Computed values

compound, space group, functional, result, observed
ilmenite-type NiTiO₃, -, DFT-r2SCAN, elastic constant C44 92.09 GPa; highest spin magnetic moment among all atomic sites 1.627 Bohr magnetons; isotropic Poisson ratio (VRH) 0.304; polycrystalline longitudinal elastic wave velocity v_l 7.961 km s⁻¹; polycrystalline shear wave velocity 4.221 km s⁻¹; Debye temperature Θ_D from the average sound velocity 651.8 K, "ordered moment 2.2 μB (trigonal, for Ni, 4.2 K)"
NaLuO₂, I4₁/amd, DFT-PBE, elastic constant C44 72.28 GPa; isotropic Poisson ratio (VRH) 0.231; polycrystalline longitudinal elastic wave velocity v_l 5.200 km s⁻¹; polycrystalline shear wave velocity 3.074 km s⁻¹; Debye temperature Θ_D from the average sound velocity 434.3 K, -
NbN, I4₁md, SevenNet-0 (machine-learned potential), elastic constant C44 128.6 GPa; isotropic Poisson ratio (VRH) 0.298; polycrystalline longitudinal elastic wave velocity v_l 7.913 km s⁻¹; polycrystalline shear wave velocity 4.242 km s⁻¹; Debye temperature Θ_D from the average sound velocity 632.7 K, "NbN (hexagonal epsilon-NbN, P63/mmc): Poisson's ratio 0.272 (ceramic, 300 K, ultrasonic interferometry), longitudinal speed of sound 8.77 km/s (ceramic, 300 K, ultrasonic interferometry), transverse speed of sound 4.91 km/s (ceramic, 300 K, ultrasonic interferometry), Debye temperature 738 K (ceramic, 300 K, from elastic constants, ultrasonic interferometry)"
TiRhCoAl, P4mm, PET-OMat-S (machine-learned potential), elastic constant C44 85.13 GPa; isotropic Poisson ratio (VRH) 0.325; polycrystalline longitudinal elastic wave velocity v_l 5.995 km s⁻¹; polycrystalline shear wave velocity 3.054 km s⁻¹; Debye temperature Θ_D from the average sound velocity 428.3 K, -
CdZnGe2O6, R3, MACE-MPA-0 (machine-learned potential), elastic constant C44 23.52 GPa; highest zone-center phonon frequency of the computed cell 647.5 cm-1; isotropic Poisson ratio (VRH) 0.259; polycrystalline longitudinal elastic wave velocity v_l 4.728 km s⁻¹; polycrystalline shear wave velocity 2.696 km s⁻¹; Debye temperature Θ_D from the average sound velocity 392.5 K, -
Sn2GeSi, R-3m, PET-OMAD-S (machine-learned potential), elastic constant C44 18.07 GPa, -
CuGaSSe, P3m1, PET-OMat-S (machine-learned potential), elastic constant C44 22.14 GPa; isotropic Poisson ratio (VRH) 0.353; polycrystalline longitudinal elastic wave velocity v_l 4.319 km s⁻¹; polycrystalline shear wave velocity 2.061 km s⁻¹; Debye temperature Θ_D from the average sound velocity 249.0 K, -
NaLiTa₂O₆, R3, MACE-MPA-0 (machine-learned potential), elastic constant C44 65.36 GPa; highest zone-center phonon frequency of the computed cell 916.8 cm-1; isotropic Poisson ratio (VRH) 0.222; polycrystalline longitudinal elastic wave velocity v_l 5.347 km s⁻¹; polycrystalline shear wave velocity 3.197 km s⁻¹; Debye temperature Θ_D from the average sound velocity 463.8 K, -